AlB₃As₄ (P-43m, cubic) by LDA → calculated minimum direct energy gap 0.955 eV
ordered Ga₀.₇₅Al₀.₂₅Sb (Amm2, orthorhombic), +2% uniaxial strain parallel to [010] by LDA → distance from Ga to its farthest first-shell neighbor 2.649 Å, average transverse strain -0.497 %
HfTiSi2O8 (I-4m2) by PBEsol → formation energy -3.09 eV/atom
ordered Ge₀.₅Si₀.₅O₂ (C2, monoclinic) by vdW-DF-cx → m_e* 0.96 m_0
MnCl2 (P42/nmc), on the lattice of ZnCl2 by PBE0 → calculated VBM–CBM gap 5.22 eV
tin monoxide (Pmn2₁, orthorhombic) by rVV10 → mean atomic volume 19.7 Å3/atom [experimental value: SnO (P4/nmm): volume 17.48 Å³/atom (diffraction)]
AuNi₃ (Fm-3m, cubic) by PBE → average DOS within approximately ±0.2 eV of the Fermi level 1.455 states/eV per atom, ⟨v_F⟩ 2.128 10⁵ m/s, spin polarisation of the electronic states near the Fermi level -69.41 %, largest single-site spin moment (m_max) 0.612 Bohr magnetons
antifluorite lithium telluride, -3% uniaxial strain parallel to [001] by PET-OMAD-S (machine-learned potential) → mean atomic volume 22.0 Å3/atom [experimental value: unstrained Li2Te (Fm-3m): volume 22.93 Å³/atom (diffraction)]
ordered Mg₀.₂₅Cd₀.₂₅Zn₀.₅Te (Cm, monoclinic), +1.5% (001) biaxial strain, out-of-plane dimension fixed by r2SCAN → mean NN distance 2.717 Å, shortest Zn–neighbor distance in the first coordination shell 2.665 Å, distance from Zn to its farthest first-shell neighbor 2.704 Å
ordered W₀.₅Mo₀.₅Se₂, 2D sheet by HSE06 → calculated VBM–CBM gap 2.06 eV
MoSeO₄ (Cmmm, orthorhombic) by PET-OMat-S (machine-learned potential) (remark: not the ground state) → compression modulus 176 GPa
ordered InTe₀.₂₅Se₀.₅S₀.₂₅ (P3m1, trigonal) by PBE+D3(BJ) (remark: doubtful: the gap is so narrow that the bands may be inverted) → m_e* 0.06 m_0
Ga2TeSe (R3m), -1% biaxial strain in the (0001) plane by PBE+D3(BJ) → lattice parameter along the a axis 3.899 Å, lattice parameter c 24.48 Å, density 5.348 g/cc, mean NN distance 2.511 Å, shortest Se–neighbor distance in the first coordination shell 2.521 Å, distance from Se to its farthest first-shell neighbor 2.521 Å
Ru3Ir (Pmm2), +1.5% biaxial strain in the (010) plane by r2SCAN → mean atomic volume 14.0 Å3/atom
ordered Zr₀.₅Hf₀.₂₅Ti₀.₂₅O₂ (P1, triclinic), +0.5% biaxial strain parallel to (100) by SevenNet-l3i5 (machine-learned potential) → strain energy E_s 0.598 meV/atom, average in-plane normal stress (+ tensile, − compressive) 1.616 GPa
Ir2AgCuAl12 (P3m1) by r2SCAN → average DOS within approximately ±0.4 eV of the Fermi level 0.284 states/eV per atom
ZrV2SSe5 (P3m1) by LDA → average DOS within approximately ±0.2 eV of the Fermi level 0.551 states/eV per atom, spin polarisation of the electronic states near the Fermi level 7.35 %, largest single-site spin moment (m_max) 0.740 Bohr magnetons
ordered AlSe₀.₅S₀.₅, 2D sheet, at the lattice parameters of Ga₂SeS by PBE → VBM depth below vacuum 5.96 eV
AlHf₂N₃ (Immm, orthorhombic), at 12 GPa by r2SCAN → mean atomic volume 10.2 Å3/atom
SbNbBi₂Br₂ (P-6m2, hexagonal) by LDA → formation energy -0.22 eV/atom
half-Heusler SnPtTi (F-43m, cubic) by PBEsol → lattice parameter along the a axis 6.154 Å, density 10.30 g/cc, mean NN distance 2.665 Å, shortest Ti–neighbor distance in the first coordination shell 2.665 Å, distance from Ti to its farthest first-shell neighbor 2.665 Å [experimental value: a = 6.16 Å (diffraction)]
Ni2In-type SnMn₂ by SevenNet-l3i5 (machine-learned potential) → formation energy 0.12 eV/atom
PbSi₂N₄ (I-42d, tetragonal), at the lattice parameters of GeSi₂N₄ by HSE06@PBE → calculated minimum direct energy gap 3.085 eV
Ti₂Ta₅C₆Si (R3m, rhombohedral), at the lattice parameters of Ta₅V₂C₆Si by r2SCAN → mean NN distance 2.206 Å, average Ti-site bond length (first coordination sphere) 2.151 Å